DFT results

Compound; Space group; Case; Functional; Remark; Result; experiment
fcc Ni; -; -; CHGNet 0.3.0 (machine-learned potential); -; "GH 68.71 GPa; Young's modulus E in the Hill approximation 186.4 GPa; stiffness matrix element C11 268.6 GPa; stiffness matrix element C12 189.8 GPa; stiffness matrix element C44 99.71 GPa; νH 0.356"; shear modulus 75 GPa (fcc), Young's modulus 207 GPa (fcc, average), C11 247 GPa (fcc), C12 150 GPa (fcc, single crystal), C44 124.7 GPa (single crystal, 293 K, adiabatic), Poisson's ratio 0.3 (fcc)
InGa3O6; Cm; -; DFT (PBE); -; calculated Eg 1.32 eV; In0.5Ga1.5O3 (alloy, monoclinic beta-Ga2O3 type (dominant), C2/m): band gap 4.55 eV (film)
hexagonal FeYO3; P6_3/mmc; (0001) in-plane biaxial strain of +4.5%; DFT (r2SCAN); not the ground state; V/N 13.1 A^3/atom; unstrained FeYO3 (Pnma): volume 11.19 Å³/atom (diffraction)
monoclinic ordered GaP0.75As0.25; Cm; -; DFT (PBEsol); -; V/N 20.7 A^3/atom; -